DFT results

compound; symmetry; method; remark; maximum zone-center phonon frequency (no LO-TO splitting) [cm⁻¹]; expt.
AlTiAsO₆; No. 150; HSE06; without LO-TO splitting; 848; -
Ga₂HfO₅; No. 63; r2SCAN; without LO-TO splitting; 809; -
Rb₄Tl₂PbHg₈CdS₁₆; No. 22; r2SCAN+rVV10; without LO-TO splitting; 362; -
Ca₄ZnO₅; No. 79; r2SCANh; without LO-TO splitting; 460; -
Sr2HfGeO6; I4/m; r2SCAN; without LO-TO splitting; 838; -
Ba₃Ag₂Sc₂O₅Te₂; No. 139; r2SCAN; without LO-TO splitting; 737; -
Cs₄BaCaH₈; No. 65; r2SCAN; without LO-TO splitting; 1256; -
magnesium oxide; No. 194; r2SCAN; without LO-TO splitting; 718; MgO (rocksalt, Fm-3m): highest zone-centre phonon 396.5 cm⁻¹ (single crystal, 295 K, infrared reflectance)